DFT results

r2SCAN run on Zr6C2N (P42/mnm) finished: G = 94 GPa, Young's modulus E = 238 GPa
r2SCAN run on Zr2Be2Pb (P4/mbm), (110) surface finished: surface energy σ = 1.63 J/m2
r2SCAN run on monazite-type SrSeO₄ finished: volumetric mass density = 4.38 g cm⁻³, formation energy with respect to competing phases = -141 meV/atom, cohesive energy (E_coh) = 4.47 eV atom⁻¹; vs observed: density = 4.25 g/cm³
RPBE run on Sc2CoAgSn2 (P3m1), (10-12) surface finished: energy of oxygen adsorption with the revised Perdew–Burke–Ernzerhof (RPBE) functional = -2.188 eV, OOH adsorption energy (RPBE) = 1.90 eV, relative adsorption energy Ead(O) − Ead(OOH) at the RPBE level = -4.09 eV
r2SCAN+rVV10 run on CaSnO3 (Cmcm) finished: cell volume per atom = 12.1 Å³/atom; vs observed: CaSnO3 (Pm-3m): volume = 10.97 Å³/atom (diffraction)
r2SCAN run on cubic ScMg₃ (Pm3̄m, #221) finished: largest site-resolved magnetic moment = 0.55 μB, volume magnetization μ0M = 0.00 T, abs((N_↑ − N_↓)/(N_↑ + N_↓)) at EF = 0.00 %, energy gain of the FM state over the most stable alternative spin configuration = -14 meV per magnetic atom
r2SCAN run on monoclinic Gd₃(BO₃)₂(OH)₃ (Cc, #9) (remark: the magnetic order is undecided) finished: magnetization M = 0.41 Bohr magnetons per atom
the study of a defect (r2SCAN, against HSE06's band edges) run on rankinite (Ca₃Si₂O₇), Mg in an interstitial position (Mgᵢ) finished: E_f(defect) at EF = (EV + EC)/2 for the most favorable chemical potentials = 1.00 eV, formation energy of the interstitial with the Fermi level at midgap, referenced to the pure element = -0.41 eV